First-principles data

α-PbO2-type SnO₂ (Pbcn, #60), uniaxial strain ε = +2.4% along [001] | hybrid DFT (HSE06) | cell length a 4.669 Å | unit-cell edge length b 5.726 Å | cell length c 5.357 Å | density 6.989 g/cm3 | average nearest-neighbour interatomic distance 2.037 Å | shortest Sn nearest-neighbour distance 2.037 Å [measured: SnO2 (Pbcn): a = 4.714, b = 5.727, c = 5.214 Å (powder, X-ray diffraction, on the paper's own axes); unstrained SnO2 (P42/mnm): density 6.95 g/cm³ (298 K)]
Ca₂Au₄GaGe₃ (P-4m2, #115), uniaxial strain ε = -0.5% along [001] | DFT (r2SCAN) | cell length a 4.330 Å | cell length c 10.86 Å | density 9.431 g/cm3 | average nearest-neighbour interatomic distance 2.696 Å | shortest Ca nearest-neighbour distance 3.275 Å | longest center-to-vertex distance in the Ca coordination polyhedron 3.538 Å
Co₂Cu₅Al (R-3m, #166), uniaxial strain ε = -1.5% along [0001] | DFT (PBEsol) | cell length a 2.548 Å | cell length c 48.74 Å | density 8.413 g/cm3 | average nearest-neighbour interatomic distance 2.495 Å | shortest Cu nearest-neighbour distance 2.479 Å | longest center-to-vertex distance in the Cu coordination polyhedron 2.552 Å
Al8SiCN4S2 (Amm2), -3% uniaxial strain along [100] | DFT (r2SCAN) | cell length a 6.625 Å | unit-cell edge length b 6.784 Å | cell length c 9.686 Å | density 2.870 g/cm3 | average nearest-neighbour interatomic distance 2.002 Å | shortest Si nearest-neighbour distance 2.270 Å
Sn₃Ge₂ (Imm2, #44), uniaxial strain ε = -1.5% along [001] | DFT (r2SCAN) | cell length a 4.414 Å | unit-cell edge length b 22.14 Å | cell length c 6.095 Å | density 5.591 g/cm3 | average nearest-neighbour interatomic distance 2.621 Å | shortest Sn nearest-neighbour distance 2.651 Å
Hf₅Os₄Co (P4/mmm, #123), (001)-plane biaxial strain: -1.5% | DFT (PBEsol) | cell length a 3.169 Å | cell length c 16.08 Å | density 17.61 g/cm3 | average nearest-neighbour interatomic distance 2.750 Å | shortest Co nearest-neighbour distance 2.709 Å | longest center-to-vertex distance in the Co coordination polyhedron 2.709 Å
HfZrMo₄O₁₆ (C2, #5), under 10 GPa pressure | DFT (r2SCAN) | cell length a 11.48 Å | unit-cell edge length b 7.420 Å | cell length c 7.258 Å | density 5.776 g/cm3 | average nearest-neighbour interatomic distance 1.815 Å | shortest Hf nearest-neighbour distance 2.075 Å
Cu₄AgAl₅ (P4/mmm, #123), uniaxial strain ε = +1.2% along [110] | DFT (r2SCAN) (remark: doubtful: the cells may differ in a second way, such as a distortion that only some of them made, so their differences needn't come from the stated change) | cell length a 2.860 Å | cell length c 16.73 Å | shortest Cu nearest-neighbour distance 2.549 Å | longest center-to-vertex distance in the Cu coordination polyhedron 2.860 Å | average strain perpendicular to the loading direction -0.858 %
Mg3Cd2HgSe6 (P3m1), at 8 GPa | hybrid DFT (HSE06) | cell length a 4.123 Å | cell length c 19.98 Å | density 5.487 g/cm3 | average nearest-neighbour interatomic distance 2.502 Å | shortest Cd nearest-neighbour distance 2.549 Å | longest center-to-vertex distance in the Cd coordination polyhedron 2.563 Å
Ta₄Al₂CN (P-31m, #162) | DFT (r2SCAN) | cell length a 5.234 Å | cell length c 14.18 Å | density 11.91 g/cm3 | average nearest-neighbour interatomic distance 2.345 Å
GaAl₆NP₆ (Cm, #8) | DFT (r2SCAN) | cell length a 16.24 Å | unit-cell edge length b 3.758 Å | cell length c 9.199 Å | density 2.745 g/cm3 | average nearest-neighbour interatomic distance 2.235 Å | cell angle beta (conventional cell) 111.6 °
Rh₂MnIn (P4/mmm, #123), spin-parallel state | DFT (PBEsol) | cell length a 3.091 Å | cell length c 6.198 Å | density 10.53 g/cm3 | average nearest-neighbour interatomic distance 2.649 Å